We ran GFN1-xTB (tight binding) on Ge2SiC (R-3m) (at 1 GPa) and found that its volume is 18.7 Å³/atom. When ZrMo2O8 (P-3m1) (+2% uniaxial strain along [1-100]) is calculated with HSE06+D3, the volume is 16.4 Å³/atom. Experimentally, unstrained ZrMo2O8 (C2/c) has a volume of 13.00 Å³/atom (diffraction). When Au8Ni (I4/mmm) is calculated with DFT-PBEsol, the volume is 16.3 Å³/atom. We ran DFT-HSE06 on Al2BaHfO6 (R-3) and found that its volume is 14.2 Å³/atom.